DFT results

HgZnSSe (P3m1) by HSEsol → calculated energy gap 0.71 eV
(1 1 0)-oriented ordered GaP0.5As0.5 surface (Pmc21, No. 26), 3.4 Å thin film by PW91 → calculated energy gap 2.00 eV [observed: bulk GaP0.5As0.5 (alloy, F-43m): band gap 2.0 eV (300 K)]